{"compound": "TeSeO₄", "space_group": "Ima2", "system": "-4.5% (100) biaxial strain, out-of-plane dimension fixed", "method": "DFT-r2SCAN", "CBM effective mass [m_e]": 0.45}
{"compound": "BaZrN₂", "space_group": "P4/nmm", "system": "uniaxially strained by -1.5% along [001]", "method": "DFT-HSE06", "mean strain normal to the load axis [%]": 0.398}
{"compound": "Li₅MnPt₆", "space_group": "Immm", "method": "SevenNet-0 (machine-learned potential)", "remark": "not the ground state; without LO-TO splitting", "ω_max(Γ) [cm⁻¹]": 423}
{"compound": "cubic perovskite BaBiO₃", "system": "at 3 gigapascals", "experiment": "BaBiO3 (C2/m) at ambient pressure: volume 16.35 Å³/atom (diffraction)", "method": "DFT-r2SCAN", "atomic volume [A^3/atom]": 16.4}